Formula, Symmetry, System, measured, Method, Remark, Result
HfZrSn₄S₁₂, -, "sheet, +4% uniaxial strain along the shortest lattice vector", -, DFT-PBE, doubtful, harmonic mean of the directional hole effective masses 0.695 m₀
ZnFePBr, -, sheet, -, DFT-PBE, not the ground state, electronic density of states near the Fermi level (within about 0.2 eV) 0.483 states/eV per atom; degree of spin polarisation around EF -51.04 %; maximum local spin moment 2.472 μB
In4AsSb3, Amm2, -, -, PBE+D3(BJ), -, E_f -0.08 eV/atom
Ta₂O₅, "Cmmm, orthorhombic", +3% equibiaxial strain in (001), -, RPBE, -, harmonic mean of the directional hole effective masses 2.230 m₀
RbLuSe₂, "R3̄m, rhombohedral", shear strain of +6.75% between the [112̄0] and [11̄00] directions, -, revPBE+D3, -, lowest zone-centre optic mode frequency (negative when imaginary) 62.77 cm⁻¹
Li₄GeCS₆, "Cm, monoclinic", -, -, PET-MAD-S 1.6 (machine-learned potential), -, E_f -0.78 eV/atom
LaBiO₃, "R3c, rhombohedral", "under uniaxial strain of +2% in the [0001] direction, other dimensions fixed", -, DFT-PBEsol, -, strain energy 0.992 meV atom⁻¹; tension-positive uniaxial stress 1.281 GPa
MnFeAs, "P4/nmm, tetragonal", -, volume = 14.00 Å³/atom (diffraction), PET-OMat-S (machine-learned potential), -, mean atomic volume 13.6 Å³ per atom